First-principles data

In experiments on BaEr2ZnO5 (Pnma), the volume is 13.72 Å³/atom (diffraction).
Task: estimate the DFT (LDA) result for orthorhombic BaEr2ZnO5 (Pnma, orthorhombic).
Answer: average volume per atom 13 A^3/atom

In experiments on YAuGe (P63mc), the Debye temperature is 289 K (calorimetric, T^3 term of the low-temperature specific heat).
Task: estimate the LAK result for YAuGe (P63mc).
Answer: longitudinal velocity of sound 4.09 km/s, transverse sound speed cT 2.25 km/s and Debye temperature (ΘD) 267 K